Simulation summary

[HISS] lanthanum gadolinium oxide in P2/c: maximum local spin moment = 6.918 Bohr magnetons
[revTPSS] Cu2GaVS4 in I-4: maximum local spin moment = 1.800 Bohr magnetons
[PBEsol] SrCu3Ge4O12 in Im-3, in the unit cell of SrCu3Sn4O12: maximum local spin moment = 0.567 Bohr magnetons
[PBEsol] Na2FeBr4 in Cmmm, magnetic ordering: 120° spiral: maximum local spin moment = 3.451 Bohr magnetons
[r²SCAN0] CuGeF4 in C2/c, under an applied pressure of 6 GPa: maximum local spin moment = 0.853 Bohr magnetons
[HSE12] Ba2EuSb2 in P-3m1: maximum local spin moment = 6.761 Bohr magnetons
[rVV10] C12H12Br2Cl2CuN2 in P-1, +1.5% equibiaxial strain in (001): maximum local spin moment = 0.476 Bohr magnetons
[PBEsol+SOC] Cd3MnS3Se in Amm2: maximum local spin moment = 4.254 Bohr magnetons, maximum absolute site-resolved orbital moment m_orb = 0.003 Bohr magnetons
[r²SCAN-L] BaVAs2O8 in C2/m: maximum local spin moment = 0.962 Bohr magnetons
[SCAN0] CrSiO3 in Pmma, collinear up-up-down state: maximum local spin moment = 3.725 Bohr magnetons, ΔE relative to the FM-initialised state = -32.31 meV per Cr atom
[PBEsol+SOC] PrAlH6 in R-3m: maximum local spin moment = 1.824 Bohr magnetons, maximum absolute site-resolved orbital moment m_orb = 1.463 Bohr magnetons
[PBEsol] KMnVF6 in P312: maximum local spin moment = 4.418 Bohr magnetons
[HSE06] Ni2SiO4 in Fd-3m, -1.5% uniaxial strain along [111], other dimensions held: maximum local spin moment = 1.710 Bohr magnetons, strain energy E_s = 2.620 meV/atom, axial stress under uniaxial loading (tensile positive) = -5.700 GPa [experiment: unstrained Ni2SiO4 (Pnma): ordered moment = 2.03 μB (for Ni, 2 K, neutron powder diffraction)]
[LDA] MnAsS4 in C2/m, parallel spin configuration: maximum local spin moment = 2.159 Bohr magnetons
[HSE06] CdFe3O4 in R-3m: maximum local spin moment = 3.492 Bohr magnetons
[r2SCAN] Mn3Co4Pd in P-4m2 (remark: doubtful): maximum local spin moment = 3.964 Bohr magnetons